Computed values

Compound  Symmetry  System  Method  Remark  Result  experiment
CdAlSbS  R3m  (11-20) surface  the study of adsorption in HSE06 (starting from r2SCAN+rVV10's structures)  -  HSE06 adsorption energy of O -0.16 eV; HSE06 adsorption energy of S -0.33 eV; oxygen adsorption energy minus sulfur adsorption energy with the HSE06 hybrid functional 0.17 eV  -
Sc2HfN3  #71  -  r2SCAN meta-GGA  -  E_surf for the lowest-energy termination of the most easily formed face 1.53 J m-2; work function of the most stable termination of the lowest-energy surface 1.96 eV  -
Rb4CaCl6  #167  -  r2SCAN+rVV10  -  volume 31.8 Å^3/atom  -
C6H12O8·H2O  #2  -  r2SCAN+rVV10  -  crystallographic density Dx 1.82 g cm⁻³; decomposition energy (negative if stable) 174 meV/atom; crystal binding energy relative to isolated atoms 4.35 eV atom⁻¹  -
Cu3VO6  Cmc21  -  r2SCAN+U+rVV10  -  incompressibility 62 GPa  -
ordered ZnSnSb1.5P0.5  #5  -  a search for surface states (r2SCAN)  may differ on a face or cut of like energy; a learned potential puts a cut that couldn't be used 0.09 J/m² lower; a narrow gap among heavy atoms, without spin-orbit coupling  calculated band gap narrowing due to unoccupied surface states 0.00 eV; calculated band gap narrowing due to occupied surface states 0.00 eV; calculated total in-gap energy width of surface states 0.00 eV  -
V2Cr2C3  #12  (101) surface plane, spin-restricted  DFT (PBEsol)  -  E_vac − EF 4.31 eV  -
face-centered cubic lanthanum metal  -  spin-restricted  r2SCAN+rVV10  -  volume 35.9 Å^3/atom  La (Fm-3m): volume = 37.30 Å³/atom (diffraction)